Computed values

| Crystal | Symmetry | System | Functional | Remark | Volume [Å^3/atom] | experiment |
|---|---|---|---|---|---|---|
| GeSi2 | C2/m | - | GFN1-xTB (tight binding) | - | 22.7 | - |
| NbVO4 | Cmmm | +1% biaxial strain in the (001) plane | PBEsol | - | 10.9 | - |
| ordered Hf0.5Zr0.5Cl4 | P-1 | -2.4% biaxial strain in the (100) plane | PBE+D3(BJ) | - | 26.9 | - |
| Sn2NiCu2Ag3 | Pm | -2.25% biaxial strain in the (001) plane | PBE | - | 16.6 | - |
| In6PAs5 | Pm | - | PBEsol | - | 27.6 | - |
| LaTaO4 (lanthanum tantalate) | P-4m2 | - | SevenNet-l3i5 (machine-learned potential) | - | 12.8 | LaTaO4 (Cmc21): volume 13.72 Å³/atom (diffraction) |
| ZnGeN2 (zinc germanium nitride) | P21/c | +1% uniaxial strain along [100] | PET-MAD-S 1.6 (machine-learned potential) | - | 12.0 | unstrained ZnGeN2 (Pna21): volume 11.40 Å³/atom (diffraction) |
| SnPbCs2Cl6 | P4/m | -1% uniaxial strain along [110] | PBEsol | - | 33.4 | - |
| Cu7MnSb4 | Amm2 | - | PET-OMat-S (machine-learned potential) | - | 16.6 | - |
| Hf2Al3C2N3 | Imm2 | - | MACE-MPA-0 (machine-learned potential) | - | 10.4 | - |
| InAuTeSe | R3m | - | PBEsol | - | 23.7 | - |
| GaAsP2Te6 | R3 | - | rVV10 | - | 31.2 | - |
| AlB2-type niobium diboride | - | - | RPBE | - | 9.4 | - |
| A15 Ti3Sb | - | -2% uniaxial strain along [110] | PBE | - | 17.7 | unstrained Ti3Sb (Pm-3n): volume 17.76 Å³/atom (diffraction) |
| MoNbCSi | Pmm2 | - | PBEsol | - | 12.9 | - |
| ordered Ga0.2Al0.8As | Cm | -2% uniaxial strain along [001] | PBEsol | - | 22.7 | - |
| SbNbO4 | Cmmm | - | LDA | - | 13.0 | SbNbO4 (Pna21): volume 13.47 Å³/atom (diffraction) |
| NiMo5 | Cmmm | at 7.5 GPa | EAM (force field) | - | 14.7 | - |
| TaSiC2 | R3m | - | PBEsol | - | 12.2 | - |
| PbZn2Te3 | P3m1 | - | rev-vdW-DF2 | - | 33.9 | - |
| Sn4Ge3Si5 | Cm | at 6 GPa | PBE | - | 25.4 | - |
| CuAu-ordered Ga0.5Al0.5As | - | +2% uniaxial strain along [001] | RPBE+D3 | - | 23.6 | - |
| AlBN2 | P-6m2 | - | PBE+D3(BJ) | - | 12.2 | - |
| SnZrS2Se2 | P3m1 | -2% uniaxial strain along [1-100] | LDA | - | 22.5 | - |
| Ni4LuC4 | P42/n | - | PBE | - | 10.1 | - |
| CoPtAl2 | P2/m | - | PBEsol | - | 12.8 | - |
| PbS2 | I4/mcm | +0.5% biaxial strain in the (100) plane | SCAN | - | 23.6 | - |
| K3TeF | Pm-3m | -2.4% biaxial strain in the (001) plane | PBE+D3(BJ) | - | 27.6 | - |
| MoSSe | P-6m2 | +2% biaxial strain in the (0001) plane | GFN1-xTB (tight binding) | doubtful: it relaxed to a cell whose proportions differ from the given one's by over 8% | 19.6 | - |
| ZnSe (zinc selenide) | - | - | PBE | - | 23.7 | volume 22.76 Å³/atom (diffraction) |
| MoHfCN | P-6 | at 12 GPa | r2SCAN | - | 11.4 | - |
| AlGaPAs | P3m1 | - | LDA | - | 21.2 | - |